{"formula": "Ca₉Te₂SeC₉", "sg": "P6̄2m", "xc": "HSE06 hybrid DFT", "calculated smallest direct gap [eV]": 2.136}
{"formula": "CaCoF₅", "sg": "C2/m", "xc": "HSE06 hybrid DFT", "net magnetic moment [μB/atom]": 0.00}
{"formula": "ScPd₂Ga", "sg": "Cmcm", "xc": "MACE-MPA-0 (machine-learned potential)", "shear modulus (Hill average) [GPa]": 41.26, "Young's modulus (Hill average) [GPa]": 109.4, "Poisson's ratio (Hill average)": 0.325, "longitudinal speed of sound in a polycrystal [km/s]": 4.448, "transverse speed of sound in a polycrystal [km/s]": 2.264, "elastic Debye temperature [K]": 294.4}
{"formula": "CoAl₂SO₈", "sg": "Cmmm", "case": "biaxially strained by +1.6% in the (001) plane", "xc": "r2SCAN meta-GGA", "volume [Å³/atom]": 8.6}
{"formula": "C₆H₃I₂NTe₃", "sg": "P1̄", "xc": "r²SCAN+D3(BJ)", "density [g/cm³]": 4.101, "mean distance to the nearest neighbour [Å]": 1.539, "lattice constant a [Å]": 7.525, "lattice constant b [Å]": 9.061, "lattice constant c [Å]": 9.644, "mean distance from the Te site to its first shell of neighbours [Å]": 1.979}
{"formula": "ZrCuSi", "sg": "P6₃/mmc", "xc": "HSE12s", "remark": "without LO-TO splitting", "highest zone-center phonon frequency [cm-1]": 376}
{"formula": "ZnTe", "sg": "P6₄22", "xc": "r2SCAN meta-GGA", "mean electron effective mass [m_e]": 0.09, "expt.": "ZnTe (F-43m): electron mass 0.124 m_e (conduction band edge)"}
{"formula": "Zr₄P₃O", "sg": "Cmmm", "case": "sheared by +2.4% between the [001] and [010] axes", "xc": "DFT-LDA", "density of states within about 0.2 eV of the Fermi level [states/eV per atom]": 0.499, "energy relative to the unstrained cell [meV/atom]": 1.505, "shear stress [GPa]": 1.269}
{"formula": "Ta₂Pt", "sg": "I4/mcm", "xc": "r2SCAN meta-GGA", "density of states within about 0.2 eV of the Fermi level [states/eV per atom]": 0.628}
{"formula": "Co₂B", "sg": "Fddd", "case": "NSP calculation", "xc": "r2SCAN meta-GGA", "volume [Å³/atom]": 8.3, "expt.": "Co2B (I4/mcm): volume 8.85 Å³/atom (diffraction)"}
{"formula": "W₃Se₅Te", "sg": "Cm", "xc": "rev-vdW-DF2", "formation energy [eV/atom]": -0.46}
{"formula": "Co4Cu3", "sg": "I4/mmm", "case": "-1% uniaxial strain along [100]", "xc": "DFT (PBEsol)", "volume [Å³/atom]": 10.8}